Computed values

Compound; Space group; System; Method; Remark; Result; expt.
SrLa2TiO6; R-3; on the lattice of SrLa2SnO6; DFT (PBEsol); -; elastic Debye temperature θD 390.4 K; -
ZrPtS4; P2/m, No. 10; (100) plane strained biaxially by -1%; PBE0@PBE; -; theoretical energy band gap 1.97 eV; -
Heusler TaCo2Al; -; (001) plane strained biaxially by -0.5%; PBEsol+SOC; -; "average DOS within approximately ±0.2 eV of the Fermi level 0.489 states/eV per atom; largest atomic spin magnetic moment 0.952 μ_B; maximum absolute m_orb over all atomic sites 0.053 μ_B"; unstrained TaCo2Al (Fm-3m): ordered moment = 0.75 μB (for Co)
gupeiite (Fe3Si); -; uniaxial strain ∥ [111]: -4.5%; r2SCAN+SOC; -; "average DOS within approximately ±0.2 eV of the Fermi level 0.688 states/eV per atom; largest atomic spin magnetic moment 2.571 μ_B; maximum absolute m_orb over all atomic sites 0.035 μ_B"; unstrained Fe3Si (Fm-3m): ordered moment = 1.2 μB (for Fe)
ZnY2GeN4; I-42m, No. 121; -; N12; -; me* 0.25 m_0; -
TiZrVS6; P3m1, No. 156; -; DFT-LDA; doubtful: it includes the strain energy of another functional's geometry; formation energy per atom -1.33 eV atom⁻¹; -
FePdS2; P-6m2, No. 187; uniaxial strain ∥ [0001]: -3%; MACE-MPA-0 (machine-learned potential); -; mean atomic volume 15.3 Å³/atom; -
Si4CSn2Ge; P1, No. 1; -; HISS; doubtful: it includes the strain energy of another functional's geometry; energy per atom referenced to the Cm-ordered phase with 100% unlike pairs -48.00 meV/atom; -
ScCa2TaO6; Fm-3m; on the lattice of ScPb2TaO6; HSE06 hybrid DFT; -; theoretical smallest valence-to-conduction band gap at the same k-point 4.674 eV; -
In2GaAlP4; R3m; -; DFT-LDA; -; theoretical smallest valence-to-conduction band gap at the same k-point 0.810 eV; -
Zr3S3Se2Te; P3m1, No. 156; (0001) plane strained biaxially by -0.8%; HSE06+D3(BJ); -; average DOS within approximately ±0.2 eV of the Fermi level 0.153 states/eV per atom; -
SiGe8C7; P3m1; -; rev-vdW-DF2; -; formation energy per atom 0.56 eV atom⁻¹; -
In8Al2P8BiSb; Pm, No. 6; -; PET-MAD-S 1.6 (machine-learned potential); -; formation energy per atom -0.33 eV atom⁻¹; -
Ta2Mn3Co; R-3m; -; OFR2; doubtful: it includes the strain energy of another functional's geometry; formation energy per atom -0.23 eV atom⁻¹; -
InGaAlSb3; P3m1, No. 156; -; r2SCAN meta-GGA; -; min. optical phonon freq. at Γ (imag. as negative) 36.66 1/cm; -
ordered ZrS1.5Se0.5; Fmm2, No. 42; -; r2SCAN+D3(BJ); -; "average DOS within approximately ±0.2 eV of the Fermi level 0.353 states/eV per atom; GH 29.04 GPa; polycrystalline Young's modulus (Hill) 79.58 GPa; Poisson's ratio (Hill) 0.370; vL (polycrystal) 5.158 km/s; vt (polycrystal) 2.343 km/s"; -